{"compound": "TiMoS4", "space_group": "P-6m2", "system": "sulfur-site phosphorus (P_{S}) (next to 3 Mo), 1 out of 16", "method": "PBE+D3(BJ)", "lattice constant a [Å]": 3.232, "lattice constant c [Å]": 11.64, "mean distance from the doped site to its 3 nearest neighbours [Å]": 2.426, "change in volume per atom [%]": -0.957}
{"compound": "rock-salt ZnO", "space_group": "Fm-3m", "system": "(001) surface, 6.4 Å film", "observed": "bulk ZnO (P63mc): band gap 3.4 eV", "method": "GGA-PBEsol", "calculated band gap [eV]": 0.77}